Computed values

With r²SCAN, we obtain for MnCo (space group Pm-3m) a magnetic moment of 2.02 Bohr magnetons per atom.

With rVV10, we obtain for MoZrSe₂Te₂ (space group P2/m) a magnetic moment of 0.08 Bohr magnetons per atom.

As measured, unstrained GaCo4Y (alloy, P6/mmm) has a saturation moment per atom of 0.7167 μB (4 K, magnetisation to 9 T). With SCAN, we obtain for GaCo₄Y (space group F-43m) (-2% uniaxial strain along [001]) a magnetic moment of 1.04 Bohr magnetons per atom.

With HSE, we obtain for CdPt₂Fe (space group P4/mmm) a magnetic moment of 1.03 Bohr magnetons per atom.

With r2SCAN+SOC, we obtain for MnNi₄Ge₃ (space group Im-3m) (remark: not the ground state) a magnetic moment of 0.56 Bohr magnetons per atom.

Measurements on unstrained Ni3Al (Pm-3m) find a net moment of 0.0563 μB/atom (at a low temperature). Calculations on gamma′-trinickel aluminide (+1.6% biaxial strain in the (001) plane) with MS0 yield a magnetic moment of 0.26 Bohr magnetons per atom.

With LDA, we obtain for AlB2-type chromium diboride (+2.25% biaxial strain in the (11-20) plane) a magnetic moment of 0.37 Bohr magnetons per atom.

Calculations on GdNaSe₂ (space group R-3m) (-2.4% biaxial strain in the (0001) plane) with BLYP+U yield a magnetic moment of 1.75 Bohr magnetons per atom.